- Fe2Co3Ni3 [P-4m2]: MEAM (force field) (remark: without LO-TO splitting) highest zone-center phonon 301 cm⁻¹
- Ag3Cu3Sn2 [Pm]: PET-MAD-S 1.6 (machine-learned potential) (remark: without LO-TO splitting) highest zone-center phonon 181 cm⁻¹
- MoAlN2 [P4/mmm]: DFT (PBE) (remark: without LO-TO splitting) highest zone-center phonon 518 cm⁻¹
- MgCdGa4O8 [F-43m], +2% biaxial strain in the (001) plane: DFT (PBE) (remark: without LO-TO splitting) highest zone-center phonon 694 cm⁻¹
- CdZnSSe [Pmm2], [001] axis strained uniaxially by +1.6%: PET-MAD-S 1.6 (machine-learned potential) (remark: without LO-TO splitting) highest zone-center phonon 275 cm⁻¹
- AuCuSn2 [P-3m1], [0001] axis strained uniaxially by -3.6%: DFT (PBEsol) (remark: without LO-TO splitting) highest zone-center phonon 255 cm⁻¹
- CuI [P4/nmm]: r2SCAN+rVV10 (remark: without LO-TO splitting) highest zone-center phonon 148 cm⁻¹; vs experiment: CuI (F-43m): highest zone-centre phonon = 126 cm⁻¹ (300 K, inelastic neutron scattering)
- MnCoTe [F-43m]: DFT-LDA (remark: without LO-TO splitting) highest zone-center phonon 257 cm⁻¹
- Cd2SSe [P3m1]: DFT (PBEsol) (remark: without LO-TO splitting) highest zone-center phonon 264 cm⁻¹
- LiAuGa2 [Fm-3m]: DFT (PBEsol) (remark: without LO-TO splitting) highest zone-center phonon 297 cm⁻¹
- TaAl [P4/mmm], [001] axis strained uniaxially by +2%: DFT (PBE) (remark: without LO-TO splitting) highest zone-center phonon 276 cm⁻¹
- Tl2BiSbTe4 [C2/m]: PET-OMat-S (machine-learned potential) (remark: without LO-TO splitting) highest zone-center phonon 122 cm⁻¹
- MgZnSe2 [P-4m2]: DFT (PBE) (remark: without LO-TO splitting) highest zone-center phonon 294 cm⁻¹
- AlB5N3P3 [Amm2]: PBE+D3(BJ) (remark: without LO-TO splitting) highest zone-center phonon 1571 cm⁻¹
- InCuO [Pma2]: DFT (PBE) (remark: without LO-TO splitting) highest zone-center phonon 590 cm⁻¹
- chalcopyrite CdGeAs2 [I-42d], -0.75% biaxial strain in the (001) plane: MACE-MPA-0 (machine-learned potential) (remark: without LO-TO splitting) highest zone-center phonon 233 cm⁻¹; vs experiment: unstrained CdGeAs2 (I-42d): highest zone-centre phonon = 273.7 cm⁻¹ (room-temperature micro-Raman)
- zincblende CdTe [F-43m], -1% (001) biaxial strain: DFT (PBEsol) (remark: without LO-TO splitting) highest zone-center phonon 145 cm⁻¹; vs experiment: unstrained CdTe (F-43m): highest zone-centre phonon = 141 cm⁻¹ (Raman scattering)
- AgPbAs [P42/mmc]: DFT (PBEsol) (remark: without LO-TO splitting) highest zone-center phonon 281 cm⁻¹
- AgBiS2 [R-3m]: PBE+D3(BJ) (remark: without LO-TO splitting) highest zone-center phonon 251 cm⁻¹
- 4H-Ge, +2.25% (10-10) biaxial strain: Tersoff (force field) (remark: without LO-TO splitting) highest zone-center phonon 324 cm⁻¹; vs experiment: unstrained Ge (diamond cubic, Fd-3m): highest zone-centre phonon = 300.5 cm⁻¹ (300 K, micro-Raman spectroscopy)
- B2 NiAl [Pm-3m], +0.5% biaxial strain in the (001) plane: MACE-MPA-0 (machine-learned potential) (remark: without LO-TO splitting) highest zone-center phonon 273 cm⁻¹
- Sr2RuBiO6 [Fm-3m]: PET-OMat-S (machine-learned potential) (remark: not the ground state; without LO-TO splitting) highest zone-center phonon 703 cm⁻¹
- Sc2InAl2N5 [Immm]: PET-OMat-S (machine-learned potential) (remark: without LO-TO splitting) highest zone-center phonon 703 cm⁻¹
- CuPt-ordered In0.5Ga0.5P, +1.5% (0001) biaxial strain: DFT (PBEsol) (remark: without LO-TO splitting) highest zone-center phonon 347 cm⁻¹; vs experiment: unstrained In0.5Ga0.5P (alloy, F-43m): highest zone-centre phonon = 372 cm⁻¹ (infrared transmission)
- CaHfO2S [P4/mmm], at 6 GPa: SevenNet-l3i5 (machine-learned potential) (remark: without LO-TO splitting) highest zone-center phonon 543 cm⁻¹
- Fe2PtPd3Ni2 [Pmm2]: EAM (force field) (remark: without LO-TO splitting) highest zone-center phonon 249 cm⁻¹
- BiSbTe3, 2D form, +1% equibiaxial in-plane strain: MACE-MPA-0+D3(BJ) (machine-learned potential) (remark: without LO-TO splitting) highest zone-center phonon 179 cm⁻¹
- CdGeTi2O6 [R3], cell parameters taken from MgGeTi2O6: r2SCAN meta-GGA (remark: without LO-TO splitting) highest zone-center phonon 693 cm⁻¹
- hcp Zn: DFT (PBEsol) (remark: without LO-TO splitting) highest zone-center phonon 153 cm⁻¹; vs experiment: highest zone-centre phonon = 4.57 THz (hcp, 80 K, Γ3+ mode)
- fluorite-type CoSi2: DFT (PBEsol) (remark: without LO-TO splitting) highest zone-center phonon 345 cm⁻¹
- AgZn2InSe4 [I-42m]: SevenNet-0 (machine-learned potential) (remark: without LO-TO splitting) highest zone-center phonon 196 cm⁻¹
- MnFe2Co3 [Cmmm]: MEAM (force field) (remark: without LO-TO splitting) highest zone-center phonon 310 cm⁻¹